Simulation summary

Crystal	Symmetry	System	Functional	Remark	Cell volume per atom [Å³/atom]	observed
IrMoNbRu	No. 216	-	DFT (PBEsol)	-	15.1	-
Hg2Mg5S7	No. 119	-	r2SCAN meta-GGA	-	23.6	-
Y3InN2	P63/mmc	at 4 GPa	PET-MAD-S 1.6 (machine-learned potential)	-	18.2	-
NbRhAu	I4mm	-	DFT (PBEsol)	-	16.0	-
Ge3Sc2Se3Te3	R3m	-	r2SCAN+rVV10	-	26.7	-
Zr6SnBi2	P-62m	-	AM05	-	23.0	-
CdGa4P4S	No. 160	-	HSE06 hybrid DFT	-	21.2	-
As3PS2Te4	No. 8	-	DFT-LDA	-	24.0	-
Ag4Ba2InSi3	No. 115	-	DFT-LDA	-	21.5	-
CMoSi2WY2	No. 8	+2% uniaxial strain along [001]	PET-OMAD-S (machine-learned potential)	-	17.2	-
ScPt5Sb	P4/mmm	-	r2SCAN meta-GGA	-	17.3	-
Ba3GaIn2Mg3	No. 189	-	PET-OMAD-S (machine-learned potential)	-	31.5	-
PtRu7	No. 42	+1% uniaxial strain along [010]	PET-MAD-S 1.6 (machine-learned potential)	-	13.8	-
bismuth monosulfide (BiS)	No. 12	at 3 GPa	BEEF-vdW	-	24.8	-
Sc3GaAl2N6	Cm	-0.8% uniaxial strain along [001]	r2SCAN meta-GGA	-	12.1	-
AsW	No. 63	-1.5% biaxial strain in the (001) plane	PET-OMAD-S (machine-learned potential)	-	15.4	-
Ge2SSeSn2Te2	No. 6	at 2 GPa	r2SCAN meta-GGA	-	26.1	-
Na2SiMoN4	I-4	+1.5% biaxial strain in the (001) plane	DFT (PBEsol)	-	13.7	-
γ′-tetracobalt nitride	-	-1% uniaxial strain along [001]	SevenNet-l3i5 (machine-learned potential)	-	10.3	-
H16O4P2Sn6	No. 2	-0.75% biaxial strain in the (100) plane	r2SCAN+D3(BJ)	-	15.2	-
tetradymite-type Sb2SeTe2	-	-	PET-OMAD-S+D3(BJ) (machine-learned potential)	-	28.0	volume 30.32 Å³/atom (302 K, diffraction)
HfTa2VC3	R3m	-2% biaxial strain in the (0001) plane	MACE-MPA-0 (machine-learned potential)	-	11.8	-
MgS2Sn	No. 47	-	MACE-MPA-0 (machine-learned potential)	-	21.6	-
CdGa2N2O4Zn3	No. 1	-	r2SCAN meta-GGA	-	12.4	-
AlMnPt2	No. 65	+2% biaxial strain in the (010) plane	DFT (PBEsol)	not the ground state	14.4	-
PbS3Zr	No. 221	-	SCAN+rVV10	-	24.6	PbS3Zr (Pnma): volume 23.63 Å³/atom (diffraction)
sodium titanium disulfide (NaTiS2)	No. 164	-	DFT (PBEsol)	-	17.6	NaTiS2 (R-3m): volume 17.87 Å³/atom (diffraction)
silicon tetrabromide (SiBr4)	No. 217	at 2 GPa	r2SCAN+D3(BJ)	-	32.2	SiBr4 (P21/c) at ambient pressure: volume 33.91 Å³/atom (147 K, diffraction)
Nb3Se2	No. 139	+3% biaxial strain in the (001) plane	r2SCAN+D3(BJ)	-	20.0	-
Sn3SiO8	I-42m	-	rigid-ion Morse (force field)	-	10.8	-
AgCrKO4	No. 82	-	r2SCAN meta-GGA	doubtful: it relaxed to a cell whose proportions differ from the given one's by over 8%	20.0	-
Hf2Si4TiZr	No. 6	-	r2SCAN meta-GGA	-	16.6	-